Calculated properties

anti-Ruddlesden-Popper OSb$_{2}$Sr$_{4}$ was studied in r2SCAN+rVV10, where its crystal density equals 4.79 g/cm³, its energy above the convex hull of competing phases equals -78 meV/atom and its cohesive energy equals 4.16 eV atom⁻¹.
ErHf2Sn (Cmcm) was studied in r²SCAN, where its average volume per atom equals 23.3 A^3/atom.
HgMgP$_{4}$Si$_{2}$ (I$\bar{4}$) was studied in r²SCAN, where its magnetic moment per atom equals 0.00 Bohr magnetons per atom.
orthorhombic nickel(II) arsenate was studied in r2SCAN+DMFT at 600 K, where its magnetic-ion PDOS normalized to the total DOS at the poorer DMFT gap edge (0 when the gap is absent or determined by a wide band) equals 0.00 %.
Within r²SCAN, Ti3Zn2Ga (Cmmm) is found to have a magnetic moment per atom of 0.00 Bohr magnetons per atom.
HfN$_{5}$Zr$_{4}$ (I4/m) was studied in r²SCAN, where its rigidity modulus equals 158 GPa and its elastic modulus (E) equals 396 GPa.
Within r²SCAN, Cd$_{3}$Ni$_{2}$Tm$_{2}$ (Cmmm) is found to have an average volume per atom of 19.8 A^3/atom.
Within r²SCAN, H$_{2}$KO$_{3}$PS (Cm) is found to have an average volume per atom of 14.3 A^3/atom. Measurements on it find a volume of 14.40 Å³/atom (293 K, diffraction).
Within the RPA on the spins' coupling (on r2SCAN+U's orbitals), nickel pyrovanadate (Ni$_{2}$V$_{2}$O$_{7}$) (P2$_{1}$/c) (remark: too small to rank the orders) is found to have an energy of antiparallel relative to parallel spins in the random phase approximation of -3 meV per magnetic atom.
Within the RPA on formation and cohesion (on r2SCAN's orbitals), Al$_{2}$AuNb (P4/mmm) is found to have a RPA cohesive energy of 4.60 eV atom⁻¹ and a formation energy E$_{f}$ at the RPA level of -0.429 eV atom⁻¹.
Within r²SCAN, Co$_{8}$Fe$_{3}$Ga$_{4}$Sc (R$\bar{3}$m) is found to have a crystal density of 8.46 g/cm³, an energy above the convex hull of competing phases of 35 meV/atom, a cohesive energy of 4.45 eV atom⁻¹ and a total DOS at the Fermi energy of 0.42 per eV per atom.
H$_{3}$NiY (Cmcm) was studied in r²SCAN, where its maximum magnetic moment on an individual atom equals 0.64 μB, its volume magnetization μ$_{0M}$ equals 0.20 T, its spin polarization ratio at the Fermi energy (absolute value) equals 33 % and its ferromagnetic stabilization energy relative to the lowest competing magnetic order equals 5 meV per magnetic atom.
Within r2SCAN+rVV10, CaMg (Pm$\bar{3}$m) is found to have a crystal density of 1.73 g/cm³, an energy above the convex hull of competing phases of 17 meV/atom, a cohesive energy of 2.10 eV atom⁻¹ and a total DOS at the Fermi energy of 0.77 per eV per atom.
Within r²SCAN, the (111) face of CCo$_{3}$In (Pm$\bar{3}$m) is found to have a workfunction of 4.80 eV.
nickel tellurite (NiTeO$_{3}$) (Pnma) was studied in r2SCAN+U+rVV10, where its magnetic moment per atom equals 0.00 Bohr magnetons per atom.
palladium metaarsenate (PdAs$_{2}$O$_{6}$) (P$\bar{3}$1m) was studied in r²SCAN, where its average volume per atom equals 10.6 A^3/atom.
Within HSE, Br$_{3}$CaLi (P2$_{1}$/m) is found to have a computed energy band gap of 5.97 eV.
In$_{3}$ZnZr$_{2}$ (Cmmm) was studied in derived from VASP (r2SCAN) and from the RPA on formation and cohesion (on r2SCAN's orbitals), where its abs(ΔE$_{f}$(RPA) − ΔE$_{f}$(DFT)) equals 0.037 eV atom⁻¹.
AgGaSe$_{4}$Zn$_{2}$ (I$\bar{4}$2m) was studied in G0W0 from r2SCAN (with r2SCAN's spin-orbit coupling added), where its computed G₀W₀+SOC gap difference E$_{g}$(direct) − E$_{g}$(fundamental) equals 0.00 eV.
The (100) face of MnNi$_{7}$ (Fm$\bar{3}$m) was studied in r²SCAN, where its surface energy per unit area equals 2.48 J/m².
Within r²SCAN, gamma-tellurium dioxide is found to have an average volume per atom of 15.8 A^3/atom. Experiment gives it a volume of 15.23 Å³/atom (diffraction).
Within PBEsol+DMFT at 600 K with a fixed double counting, paramagnetic, Hf$_{2}$InNb (Fm$\bar{3}$m) (double counting: fixed, bands: pbesol, kelvin: 600) is found to have an E$_{g}$ (DMFT, paramagnetic) of 0.0 eV, an effective mass enhancement from dynamical mean-field theory of 1.06, a Sommerfeld constant per formula unit calculated within DMFT of 8.5 mJ/(mol K²), a maximum single-axis long-lived local moment of the paramagnetic phase from DMFT of 0.19 μB and a largest instantaneous local magnetic moment along one axis from DMFT of 1.65 μB.
Ba$_{2}$Pb (Pnma) was studied in r²SCAN, where its bulk modulus B equals 20 GPa.
Ca3(BO3)As (P63/mmc) was studied in r2SCAN+rVV10, where its average volume per atom equals 16.7 A^3/atom.